| Formula | Symmetry | System | Theory | Result | experiment |
|---|---|---|---|---|---|
| Ba3B2Mn3O12 | No. 189 | - | r2SCAN meta-GGA | largest spin moment on one atom 2.930 μB | - |
| Zn2NiO3 | No. 164 | constrained to the Mn2NiO3 lattice | optB88-vdW | largest spin moment on one atom 1.520 μB | - |
| VFeSb | No. 216 | constrained to the NbFeSb lattice | WC | largest spin moment on one atom 0.002 μB; Poisson's ratio (Hill average) 0.332; longitudinal speed of sound in a polycrystal 4.876 km/s; transverse speed of sound in a polycrystal 2.444 km/s; elastic Debye temperature 316.7 K | - |
| Ag3NiB3O7 | No. 2 | - | r2SCAN meta-GGA | largest spin moment on one atom 1.700 μB | - |
| TiBiSc2O6 | No. 155 | external pressure of 4 GPa | r2SCAN meta-GGA | largest spin moment on one atom 0.460 μB | - |
| NaCrO2 | No. 12 | - | LDA+U | largest spin moment on one atom 2.878 μB | - |
| LiCrTe2 | No. 164 | - | AM05 | largest spin moment on one atom 3.301 μB | ordered moment = 3.09 μB (for Cr, 1.8 K, neutron powder diffraction) |
| Nb3Cr2FeB | Fd-3m | - | GGA-PBE | largest spin moment on one atom 0.740 μB | - |
| MnCl3 | - | two-dimensional (2D) nanosheet, constrained to the TiCl3 lattice | GGA-PBEsol | largest spin moment on one atom 3.657 μB | - |
| Gd2CdP2 | No. 36 | - | PBE+U | largest spin moment on one atom 7.000 μB | - |
| Li5CoO4 | Aea2 | - | r2SCAN meta-GGA | largest spin moment on one atom 2.930 μB | - |
| EuSi2 | No. 141 | - | GGA-PBE | largest spin moment on one atom 6.468 μB | - |